Cd5S3Se3Zn (Pm), neutral Cd-site vacancy (V_Cd) (site 4 of 5), 24-atom cell
functional: r2SCAN meta-GGA
mean outward relaxation of the nearest neighbours around the defect: -0.077 angstrom
max. displacement of host atoms: 0.159 angstrom

Cd7MgO8 (P3m1), Cu incorporated on the Cd sublattice (Cu_Cd) (site 2 of 3), 1 in 21
functional: DFT (PBEsol)
substitution energy E_sub: 1.7 eV

Ir2PdSi2 (P4/mbm), neutral Si-site vacancy (V_Si), 40-atom cell, from the pure elements
functional: PET-OMat-S (machine-learned potential)
ΔE_f: 2.0 eV

OPb (P4/nmm)
functional: HSE06+D3
cell parameter a: 3.971 angstrom
lattice constant c: 5.223 angstrom
mass density: 9.000 g/cm³
mean nearest-neighbour distance: 2.310 angstrom
mean nearest-neighbour (NN) distance of lead for a coordination number of 4: 2.310 angstrom
expt.: a = 3.98, c = 5.023 Å (α-OPb litharge, tetragonal), density = 9.14 g/cm³ (litharge)

Cu4Ni5 (I4/mmm), neutral Cu-on-Ni antisite defect (Cu_Ni) (next to 6 Cu and 6 Ni), 27-atom cell
functional: DFT (PBEsol)
remark: doubtful
net spin magnetisation per cell: 1.711 μB

Cs2TeI4 (I4/mmm), neutral I vacancy, 28-atom cell, from the pure elements
functional: HSE06 hybrid DFT
remark: doubtful: it includes the strain energy of another functional's geometry
ΔE_f: 1.6 eV

Bi2MgTe4 (R-3m), two-dimensional crystal, 1 layer
functional: HSE06+D3
computed band gap: 1.6 eV

CuF6Ni (R-3), (11-20) facet, 12.2 Å film
functional: r2SCAN meta-GGA
remark: doubtful: the cells may be in different spin or electronic states, so their differences needn't come from the stated change
D(E) averaged from about 0.2 eV below to about 0.2 eV above E_F: 0.180 states/eV per atom
spin polarization ratio near the Fermi energy: 30.33 %

KBiO2 (C2/c), (100) surface, 12.8 Å film
functional: HSE06 hybrid DFT
mean nearest-neighbour distance: 2.206 angstrom
film thickness measured between the outermost atomic centers: 11.69 angstrom
minimum interatomic distance: 2.052 angstrom

Cu3IrNiTa (R3m)
functional: r2SCAN meta-GGA
D(E) averaged from about 0.4 eV below to about 0.4 eV above E_F: 0.577 states/eV per atom
ΔE_mix vs. F-43m TaIrCu4 and F-43m TaIrNi4: 19.56 meV/atom

Al6CoGe2 (P-62m), (10-10) facet, 17.2 Å film
functional: HISS
remark: doubtful: it includes the strain energy of another functional's geometry
γ_surf: 0.8 J/m2

Ca4GeN8Sn3 (R-3m), In incorporated on the Sn sublattice (In_Sn), 1 in 6
functional: HSE06 hybrid DFT
remark: doubtful: it includes the strain energy of another functional's geometry
substitution energy E_sub: 1.7 eV

GaInO2 (R-3m), (10-10) facet, 5.2 Å film
functional: r2SCAN meta-GGA
electron work function: 5.6 eV

CdClI (P21/m), two-dimensional crystal, 3 layers
functional: rVV10
computed E_g (direct): 2.185 eV

Co3Si (P63/mmc), Nb incorporated on the Co sublattice (Nb_Co), 1 in 18
functional: PET-OMat-S (machine-learned potential)
substitution energy E_sub: 0.2 eV

CuBi3O6 (P2/m)
functional: optB86b-vdW
remark: doubtful
harmonic average of the effective mass of holes over crystal directions: 2.418 m₀

CuAuO2 (P63/mmc), (10-10) surface, 7.7 Å film
functional: optPBE-vdW
computed band gap: 0.0 eV

Co4Fe5Pd (P4/m), (110) facet, 9.0 Å film
functional: HSE06 hybrid DFT
electron work function: 3.9 eV

L12 Al3Ti
functional: DFT-LDA
D(E) averaged from about 0.2 eV below to about 0.2 eV above E_F: 0.606 states/eV per atom
⟨v_F⟩: 5.000 10⁵ m/s

PtSSe (R-3m)
functional: rVV10
volume: 21 Å^3/atom

luzonite (AsCu3S4), Se incorporated on the Cu sublattice (Se_Cu) (site 1 of 2), 1 in 12
functional: DFT (PBEsol)
substitution energy E_sub: 2.0 eV

Mo15W (Cmmm), neutral Mo-site vacancy (V_Mo) (site 1 of 7), 32-atom cell, W-rich
functional: PET-MAD-S 1.6 (machine-learned potential)
ΔE_f: 2.8 eV

CdI2-type S2Si
functional: PET-OMat-S+D3(BJ) (machine-learned potential)
volume: 18 Å^3/atom
expt.: S2Si (I-42d): volume = 21.34 Å³/atom (diffraction)

Ba3CaSr2 (Cmmm), (100) facet, 9.9 Å film
functional: HSE06 hybrid DFT
computed band gap: 0.0 eV

In3Se (C2/m)
functional: DFT (PBEsol)
volume: 26 Å^3/atom

IrSb (P63/mmc)
functional: r²SCAN+SOC
D(E) averaged from about 0.4 eV below to about 0.4 eV above E_F: 0.483 states/eV per atom

KP2RbZn2 (P-3m1), (11-20) facet, 8.1 Å film
functional: r2SCAN meta-GGA
mean nearest-neighbour distance: 2.577 angstrom
film thickness measured between the outermost atomic centers: 7.223 angstrom
minimum interatomic distance: 2.185 angstrom

AsPdRh (P-62m), (10-10) facet, 11.1 Å film
functional: r²SCAN+D3(BJ)
γ_surf: 1.9 J/m2

CrSbS3 (Pnma), (001) surface, 18.8 Å film
functional: mBEEF
electron affinity χ: 4.4 eV

Se3TeTiZr (Pm)
functional: rVV10
D(E) averaged from about 0.4 eV below to about 0.4 eV above E_F: 0.384 states/eV per atom

Ta2Nb5 (R-3m), (10-11) surface, 7.9 Å film
functional: r²SCAN+SOC
electron work function: 3.8 eV

BaI4 (P-1), (100) surface, 17.2 Å film
functional: DFT (PBEsol)
electron affinity χ: 4.3 eV